Formula & Symmetry & Functional & Result & observed \\
\hline
CsCl5 & C2/m & r2SCAN+rVV10 shifted to the HSE06 gap & refractive index n_b at 589 nm 1.59; refractive index n for 589 nm light polarised at 16° to the c axis 2.14; real part of the refractive index at 589 nm with the electric field 52° off the a axis 2.55 & - \\
tetragonal La2NbPt3Si4 & P-4m2, tetragonal & r2SCAN & closest Pt–Si contact distance 2.44 Å; closest Nb–Si contact distance 2.58 Å; closest La–Si contact distance 3.25 Å & - \\
NiCoSe4 & P21/c & r2SCAN & ΔH_f -0.32 eV per atom & - \\
triclinic C6H14I4N2O2Zn & P-1, triclinic & r2SCAN+rVV10 & volume 14.1 Å^3/atom & volume 14.78 Å³/atom (293 K, diffraction) \\